Calculated properties

HSE06 gives orthorhombic BaClCuO<sub>4</sub>P (space group P2<sub>1</sub>2<sub>1</sub>2<sub>1</sub>) a computed VBM–CBM gap of 3.49 eV. HSE06 gives monoclinic C<sub>4</sub>H<sub>8</sub>ClCuOS (space group P2<sub>1</sub>/c) a computed VBM–CBM gap of 4.66 eV. HSE06 predicts that RbCd(NO2)3 (space group R3) has a computed VBM–CBM gap of 4.19 eV. HSE06 predicts that orthorhombic Cl<sub>5</sub>CsPd<sub>2</sub> (space group Pnma) has a computed VBM–CBM gap of 2.88 eV. HSE06 gives K5IBr4 (space group I4/mmm) a computed VBM–CBM gap of 5.13 eV. HSE06 gives monoclinic Ni<sub>5</sub>Sb<sub>5</sub>V<sub>3</sub> (space group C2) a computed VBM–CBM gap of 0.61 eV. HSE06 gives rhombohedral MnSe<sub>8</sub>Ti<sub>4</sub> (space group R-3m) a computed VBM–CBM gap of 0.19 eV. HSE06 predicts that tetragonal As<sub>2</sub>CuIrLa<sub>2</sub>O<sub>2</sub> (space group P-4m2) has a computed VBM–CBM gap of 0.00 eV. HSE06 gives Ba2CaReO6 (space group P-1) a computed VBM–CBM gap of 1.23 eV. HSE06 gives Tl3Ho2BiTe6 (space group C2/m) (remark: 4f levels left out) a computed VBM–CBM gap of 0.76 eV. HSE06 predicts that FePtSe4 (space group C2/m) has a computed VBM–CBM gap of 0.00 eV. HSE06 predicts that Ba2ThP2N6 (space group R-3m) has a computed VBM–CBM gap of 2.77 eV. HSE06 gives BaTeSe4 (space group C2/c) a computed VBM–CBM gap of 0.00 eV. r2SCAN predicts that Ca6Au5 (space group Immm) has a computed VBM–CBM gap of 0.00 eV. HSE06 predicts that BiCrO3 (space group P21/c) has a computed VBM–CBM gap of 2.86 eV. As measured, BiCrO3 (monoclinic distorted perovskite, C2/c) has a band gap of 1.4 eV (powder, soft X-ray emission and absorption). HSE06 predicts that Pd3Te2Se6 (space group R-3) has a computed VBM–CBM gap of 0.00 eV. HSE06 gives cubic Ba<sub>4</sub>ClO<sub>18</sub>Os<sub>6</sub> (space group I23) a computed VBM–CBM gap of 0.00 eV. HSE06 predicts that FeTaNb2Se10 (space group Pm) has a computed VBM–CBM gap of 0.00 eV. GW (G₀W₀@r2SCAN) predicts that BaY2Si2O7F2 (space group P-1) has a computed VBM–CBM gap of 8.18 eV. r2SCAN gives tetragonal AuPtY (space group I4mm) a computed VBM–CBM gap of 0.00 eV. HSE06 gives La2CrO2Se2 (space group P-1) a computed VBM–CBM gap of 2.08 eV. HSE06 gives tetragonal Au<sub>2</sub>I<sub>4</sub>Zn (space group I-42m) a computed VBM–CBM gap of 2.07 eV. HSE06 predicts that KFe(SO4)2 (space group P-3) has a computed VBM–CBM gap of 3.73 eV. r2SCAN+rVV10 predicts that triclinic Br<sub>8</sub>CsH<sub>2</sub>Os (space group P-1) has a computed VBM–CBM gap of 0.90 eV.